DFT results

- monoclinic HfS2Se2Ta (space group P2/m): r²SCAN+rVV10 density of states within about 0.4 eV of the Fermi level 0.361 states/eV per atom
- Mg2ZnZr2, (001)-oriented film, thickness ≈ 10 Å, indices referred to the ordered cell: vdW-DF2 density of states within about 0.2 eV of the Fermi level 0.940 states/eV per atom
- tetragonal MgPd4Si3Sr2 (space group P-4m2), neutral Si_i defect, periodic cell with 40 atoms: hybrid DFT (HSE06) density of states within about 0.4 eV of the Fermi level 0.364 states/eV per atom
- HfTaVC2 (space group R3m), Si substituting for C (next to 3 Ta and 3 V), 1 in 14: optB88-vdW (remark: doubtful: it includes the strain energy of another functional's geometry) substitution energy 3.12 eV
- MgCd2ZnTe4 (space group Cm): MACE-MPA-0 (machine-learned potential) volume 34.5 Å³/atom
- trigonal Mg4S5Te3Zn4 (space group P3m1): DFT-PBEsol calculated gap between filled and empty levels 0.055 eV, calculated widest gap near the Fermi level 0.242 eV
- tetradymite-type Sb2SeTe2, Al_Sb defect, 1 out of 14: DFT (LDA) calculated widest gap near the Fermi level 0.273 eV, calculated gap between filled and empty levels 0.273 eV [observed: undoped Sb2SeTe2 (R-3m): band gap 0.34 eV (296 K, optical transmission)]
- CoMn2O6, 2D form: DFT (r2SCAN) ionization potential 8.47 eV